Computed values

When LiSrBO3 (P21/c) is measured, the optical gap is 5.81 eV (powder, Gd-doped phosphor study, sol-gel, diffuse reflectance).
Task: estimate the MS2 result for monoclinic LiSrBO3 (space group P21/c).
Answer: calculated band gap Eg 4.77 eV

As measured, Ba3GeS5 (Pnma) has a band gap of 3.0 eV (orthorhombic, single crystal).
Task: estimate the r²SCAN with spin-orbit coupling result for Ba3GeS5 (space group Pnma) (on the r2SCAN+rVV10 structure).
Answer: calculated band gap Eg 2.51 eV

When BaCrO4 (Pnma) is measured, the band gap is 2.63 eV (powder, UV-visible diffuse reflectance).
Task: estimate the TASK result for orthorhombic barium chromate (space group Pnma) (on the r2SCAN structure).
Answer: calculated band gap Eg 3.51 eV

Task: estimate the PBEsol result for HfPtSn (space group F-43m).
Answer: calculated band gap Eg 0.92 eV

In the lab, GaAs (F-43m) shows a band gap of 1.4 eV (zincblende).
Task: estimate the G0W0@r²SCAN, plus r²SCAN's shift by spin-orbit coupling result for gallium arsenide (on the r2SCAN structure).
Answer: calculated band gap Eg 1.35 eV

As measured, CsIO3 (R3m) has a band gap of 4.2 eV (powder).
Task: estimate the LC-ωPBE result for rhombohedral cesium iodate (space group R3m) (on the r2SCAN structure).
Answer: calculated band gap Eg 9.44 eV

Task: estimate the r²SCAN+rVV10 result for BaFe12O19 (space group P63/mmc).
Answer: calculated band gap Eg 0.83 eV

Task: estimate the revPBE+D3 result for orthorhombic Zn4Si2O7(OH)2·H2O (space group Imm2).
Answer: calculated band gap Eg 3.37 eV

Experiment gives Y2C (R-3m) a band gap of 0 eV (metallic, no gap).
Q: What does r²SCAN0 give for diyttrium carbide electride (space group R-3m)?
A: The calculated band gap Eg is 0.59 eV.

Q: What does optB88-vdW give for monoclinic Rb5Li6B11O22 (space group C2)?
A: The calculated band gap Eg is 4.39 eV.

As measured, CsDyZnTe3 (Cmcm) has a band gap of 2.12 eV (orthorhombic, approximate).
Q: What does AM05 give for orthorhombic CsDyZnTe3 (space group Cmcm) (remark: 4f levels left out)?
A: The calculated band gap Eg is 1.31 eV.

As measured, CuI (F-43m) has a band gap of 2.95 eV (sphalerite, 298 K, direct).
Task: estimate the LC-ωPBE result for gamma-copper(I) iodide (space group F-43m) (on the r2SCAN+rVV10 structure).
Answer: calculated band gap Eg 7.38 eV

Q: What does HSE06 give for monoclinic KCu4AsS4 (space group P21) (on the r2SCAN structure)?
A: The calculated band gap Eg is 2.27 eV.

Measurements on SnTe (Fm-3m) find a band gap of 0.18 eV (NaCl type, 300 K).
Task: estimate the HSEsol result for NaCl-type tin telluride.
Answer: calculated band gap Eg 0.07 eV

In the lab, Fe2GeO4 (Fd-3m) shows an optical gap of 2.3 eV (spinel, single crystal, approximate, optical absorption edge).
Task: estimate the vdW-DF3-opt2 result for brunogeierite (iron orthogermanate).
Answer: calculated band gap Eg 0.00 eV

Experiment gives Cu3N (Pm-3m) an optical gap of 1.92 eV (anti-ReO3, UV-vis absorption).
Q: What does LC-ωPBE give for Cu3N (space group Pm-3m) (on the r2SCAN structure)?
A: The calculated band gap Eg is 4.57 eV.